## spinel Cu2GeO4 in No. 141
GGA-PBEsol results
remark: doubtful
average nearest-neighbour interatomic distance: 1.842 Å
cell parameter along the c axis: 9.855 Å
average distance between Ge and its 4 nearest neighbours: 1.803 Å
expt.: a = 5.594, c = 9.362 Å (50 K, neutron powder diffraction)

## Ge2 S3 Sc2 Se2 in No. 156
HSE06 results
calculated energy gap: 1.41 eV

## Ca1 Li1 Sn1 in No. 187, Cd_Li (3-fold site), on 1 of 12 sublattice sites
GGA-PBEsol results
substitution energy E_sub: -0.15 eV

## Sn2SiC in R3m, (11-20) surface, 3.8 Å film
LDA results
surface formation energy: 0.66 J/m²

## Cd8 S4 Se3 Te1 in No. 6, V_Se[0] (site 1 of 3), relative to the pure elements, supercell of 32 atoms
PET-OMat-S (machine-learned potential) results
energy of formation: 2.75 eV

## Hf1 Nb4 Ta1 W4 Zr2 in No. 25
LDA results
V/N: 18.0 Å³ per atom

## rhombohedral Sb, (0001) slab, 7.3 Å thick layer
GGA-PBEsol results
average DOS within approximately ±0.2 eV of the Fermi level: 0.106 states/eV per atom

## Se3 Y2 in No. 166, atomically thin sheet, 1L
LDA results
cleavage energy: 0.18 J/m²

## Ga3As2Bi in Cm, Ge substituting for As (site 1 of 4), 12.5% Ge
PBE+D3(BJ) results
calculated energy gap between occupied and unoccupied states: 0.000 eV

## O8 Ta3 W1 in No. 12
PET-OMAD-S (machine-learned potential) results
Hill-averaged shear modulus GH: 110.3 GPa
Young's modulus E in the Hill approximation: 291.1 GPa
maximum phonon frequency at Γ (simulation cell): 720.0 cm^-1

## Al2 Cu1 Ir1 in No. 123
GGA-PBE results
average DOS within approximately ±0.2 eV of the Fermi level: 0.265 states/eV per atom
average Fermi velocity: 7.152 10⁵ m/s

## C2 Fe3 in No. 139, (110) slab, 6.0 Å thick layer
GGA-PBE results
average DOS within approximately ±0.2 eV of the Fermi level: 0.712 states/eV per atom
spin polarization near EF: -35.27 %
maximum site-projected spin moment: 2.114 μB

## As1 In4 N3 in No. 215, Sn_N, on 1 of 12 sublattice sites
GGA-PBE results
remark: doubtful: the moment doesn't fit the electron count, so bands are partly filled on this k-mesh
net magnetic moment of the simulation cell (spin only): 0.556 μB
maximum site-projected spin moment: 0.093 μB

## TaNbS2Se2 in P3m1
PBE+D3(BJ) results
lattice parameter along the a axis: 3.360 Å
cell parameter along the c axis: 23.92 Å

## Al1 Cu1 Ni1 in No. 107, (100) slab, 5.8 Å thick layer
LDA results
remark: doubtful
average DOS within approximately ±0.2 eV of the Fermi level: 0.486 states/eV per atom

## Cu5 Ni1 O8 in No. 166
CHGNet 0.3.0 (machine-learned potential) results
bulk modulus: 143 GPa

## Sc2In3Al3N8 in Cmm2, neutral Al vacancy (site 2 of 2), 32-atom cell, from the pure elements
PET-OMat-S (machine-learned potential) results
energy of formation: 8.75 eV

## K2NaNb3O9 in P3m1
GGA-PBE results
average electron effective mass: 0.86 mₑ

## N2 O1 Si2 in No. 36, (110) slab, 9.4 Å thick layer
HSE06@PBE results
calculated minimum direct energy gap: 5.388 eV

## In1 O3 Sc1 in No. 194
GGA-PBE results
lattice parameter along the a axis: 3.458 Å
cell parameter along the c axis: 12.69 Å

## CuNbO3 in R-3c, (11-20) surface, 5.1 Å film
GGA-PBEsol results
electron affinity: 4.17 eV

## Sn9Si3O16 in C222, neutral Sn vacancy (site 2 of 3), 28-atom cell, from the pure elements
r²SCAN results
energy of formation: 3.16 eV

## Br1 H1 Sr1 in No. 129, Te_Br, on 1 of 16 sublattice sites
r²SCAN results
net magnetic moment of the simulation cell (spin only): 1 μB
maximum site-projected spin moment: 0.473 μB

## Ni1 Si1 in No. 59, (010) slab, 9.8 Å thick layer
GGA-PBE results
remark: doubtful: it includes the strain energy of another functional's geometry
surface formation energy: 1.65 J/m²